Simulation summary

## tetragonal Rh2BaP2 [I4/mmm]
DFT-PBEsol results
mean atomic volume: 19.2 Å³ per atom

## triclinic SnO2 [P1]
rigid-ion Morse (force field) results
mean atomic volume: 31.9 Å³ per atom
observed: SnO2 (P42/mnm): volume = 11.91 Å³/atom (diffraction)

## MgVO3 [Cmcm], +0.8% biaxial strain in the (100) plane
PET-OMat-S (machine-learned potential) results
mean atomic volume: 14.7 Å³ per atom
observed: unstrained MgVO3 (Cmmm): volume = 13.88 Å³/atom (diffraction)

## orthorhombic Pt3Ir3Nb2 [Fmmm]
DFT (r2SCAN) results
mean atomic volume: 15.2 Å³ per atom

## zinc-blende Si0.5Ge0.5
r2SCAN+SOC results
mean atomic volume: 21.3 Å³ per atom

## orthorhombic In2ScN3 [Cmc21]
DFT (r2SCAN) results
mean atomic volume: 15.2 Å³ per atom

## monoclinic RuMo3CN3 [Pm]
hybrid DFT (HSE06) results
mean atomic volume: 10.0 Å³ per atom

## tetragonal Ru2Sc3Mg [P4/mmm]
WC results
mean atomic volume: 18.5 Å³ per atom

## tetragonal Sn2AgMgSr [I-4m2], [001] axis strained uniaxially by -1.5%
HSE03 results
mean atomic volume: 26.6 Å³ per atom

## triclinic Tl2Li2STeSe2 [P1]
HSEsol results
mean atomic volume: 26.8 Å³ per atom

## rhombohedral SnCu2Ca [R-3m]
r2SCAN+rVV10 results
mean atomic volume: 20.3 Å³ per atom

## trigonal ordered Sn0.25Ge0.125Si0.625 [P3m1], biaxial ε_∥ = +1.6%, (0001) plane
DFT (r2SCAN) results
mean atomic volume: 24.5 Å³ per atom